[DFT (PBEsol)] Ga₆NP₄As (P3m1), external pressure of 10 GPa: average volume per atom = 17.3 Å3/atom
[DFT (PBEsol)] Ti₃NbCu₂ (P4/mmm), biaxially strained by -1.2% in the (100) plane: average volume per atom = 14.9 Å3/atom
[r²SCAN+D3(BJ)] C₄H₈N₂O₂Se (P1̄): average volume per atom = 9.6 Å3/atom
[r²SCAN+rVV10] WPtS₃Te (P3m1): average volume per atom = 20.7 Å3/atom
[GAM] silver tetracyanoborate (AgBC₄N₄) (P4̄3m), biaxially strained by +1.6% in the (001) plane: average volume per atom = 20.0 Å3/atom
[DFT (r2SCAN)] TiMnO3 (R3c), at 5 GPa: average volume per atom = 10.4 Å3/atom [measured: TiMnO3 (R-3) at ambient pressure: volume = 10.89 Å³/atom (diffraction)]
[DFT (PBEsol)] Re₂Ag (Fmmm): average volume per atom = 15.5 Å3/atom
[PET-MAD-S 1.6 (machine-learned potential)] Ta2Co (I4/mcm), +2% biaxial strain in the (110) plane: average volume per atom = 15.6 Å3/atom [measured: unstrained Ta2Co (I4/mcm): volume = 15.49 Å³/atom (diffraction)]
[DFT (PBEsol)] NdAuIn3 (I4mm): average volume per atom = 24.6 Å3/atom
[DFT (PBEsol)] TiCr₂TaC₂ (P6₃/mmc): average volume per atom = 11.1 Å3/atom
[DFT (r2SCAN)] silver nickelate (AgNiO₂) (C2/c): average volume per atom = 11.4 Å3/atom [measured: AgNiO2 (R-3m): volume = 11.45 Å³/atom (diffraction)]
[DFT (r2SCAN)] AgCu2PTe4 (Fmm2): average volume per atom = 27.0 Å3/atom
[DFT (r2SCAN)] RuNi6Cu5 (Immm) (remark: doubtful): average volume per atom = 11.2 Å3/atom
[PET-OMat-S (machine-learned potential)] La₂AsSe (C2/c): average volume per atom = 29.1 Å3/atom
[PET-MAD-S 1.6 (machine-learned potential)] CaTcF₆ (P312): average volume per atom = 14.6 Å3/atom
[AM05] indium bismuthide (InBi) (P6̄m2): average volume per atom = 28.6 Å3/atom [measured: InBi (P4/nmm): volume = 29.88 Å³/atom (diffraction)]
[DFT (PBEsol)] Hf5ZrZn2O2 (Amm2), at 8 GPa: average volume per atom = 15.2 Å3/atom
[PET-OMat-S (machine-learned potential)] CrCo8 (I4/mmm): average volume per atom = 10.9 Å3/atom
[DFT-LDA] InGa5Sb3As3 (Pmm2): average volume per atom = 25.7 Å3/atom
[WC] CeS (Fm-3m): average volume per atom = 22.2 Å3/atom [measured: volume = 24.11 Å³/atom (diffraction)]
[DFT (r2SCAN)] D024 TiPt3 (P63/mmc), +1% biaxial strain in the (0001) plane: average volume per atom = 15.3 Å3/atom [measured: unstrained TiPt3 (P-3m1): volume = 14.61 Å³/atom (diffraction)]
[vdW-DF-cx] MnP-type WP (Pnma): average volume per atom = 14.6 Å3/atom [measured: volume = 14.39 Å³/atom (diffraction)]
[DFT (PBEsol)] Sn5CdTe6 (C2/m), +1% uniaxial strain along [010]: average volume per atom = 30.3 Å3/atom
[PET-OMat-S (machine-learned potential)] Tl2RhF6 (Fm-3m), -2% uniaxial strain along [110]: average volume per atom = 18.4 Å3/atom
[PET-OMat-S (machine-learned potential)] InAl5P3Sb3 (P3m1): average volume per atom = 26.1 Å3/atom
[DFT (PBEsol)] PdAgZnAl (P-43m): average volume per atom = 14.7 Å3/atom
[hybrid DFT (HSE06)] BeNi2Si (P4/mmm): average volume per atom = 9.8 Å3/atom
[rigid-ion Morse (force field)] magnesium metagermanate (MgGeO₃) (Pbca), biaxially strained by -1.5% in the (001) plane: average volume per atom = 11.8 Å3/atom [measured: unstrained MgGeO3 (C2/c): volume = 10.88 Å³/atom (293 K, diffraction)]
[DFT (r2SCAN)] ordered La₂GeS₀.₅Se₀.₅ (Cmmm), external pressure of 1 GPa: average volume per atom = 28.5 Å3/atom
[hybrid DFT (HSE06)] FePt3 (I4/mmm), +0.75% biaxial strain in the (001) plane (remark: doubtful): average volume per atom = 14.8 Å3/atom [measured: unstrained FePt3 (Pm-3m): volume = 14.42 Å³/atom (diffraction)]
[optPBE-vdW] AuAlTe₂ (I4̄2d): average volume per atom = 31.3 Å3/atom
[SevenNet-l3i5 (machine-learned potential)] AlB2-type chromium diboride, +0.5% uniaxial strain parallel to [0001]: average volume per atom = 7.7 Å3/atom [measured: unstrained CrB2 (P6/mmm): volume = 7.82 Å³/atom (diffraction)]